Simulation summary

DFT (r2SCAN) run on Au3LiSn4 (No. 186) finished: formation energy = -0.3 eV atom⁻¹
hybrid DFT (HSE06) run on IO4Ta2Te (No. 8) finished: computed band gap = 0.0 eV
DFT (r2SCAN) run on CsCl-type InLa(1 1 1) slab finished: work function φ = 3.4 eV
r2SCAN+U run on wolframite NiO4W finished: volumetric mass density = 7.91 g/cm³, formation energy with respect to competing phases = -62 meV atom⁻¹
DFT (r2SCAN) run on CaNb3O6 (Immm) finished: maximum on-site magnetic moment = 0.18 Bohr magnetons, Js = 0.00 T, E(lowest non-FM order) − E(FM) = -9.4 meV per magnetic atom
DFT (r2SCAN) run on F4InLi (No. 88) finished: atomic volume = 11 A^3/atom [experiment: F4InLi (Pbcn): volume 11.54 Å³/atom (diffraction)]
r2SCANh run on 4H-CSi finished: magnetization M = 0.0 μ_B/atom
r2SCAN+rVV10 run on CsI3Sn (No. 62) finished: first-step mass loss due to I release = 40.1 %
r2SCAN+rVV10 run on ClH5O2Si2 (No. 1) finished: volumetric mass density = 1.52 g/cm³, formation energy with respect to competing phases = 121 meV atom⁻¹, atomisation energy per atom = 3.82 eV atom⁻¹
DFT (r2SCAN) run on BaGa2H (P3m1) finished: maximum on-site magnetic moment = 0.16 Bohr magnetons, Js = 0.00 T, abs((N_↑ − N_↓)/(N_↑ + N_↓)) at EF = 0.0 %, E(lowest non-FM order) − E(FM) = -34 meV per magnetic atom
DFT (r2SCAN) run on BaAl2O4 (P6322) finished: bulk elastic modulus = 94 GPa
r2SCAN+rVV10 run on BrI3Pb3S (No. 11) finished: magnetization M = 0.0 μ_B/atom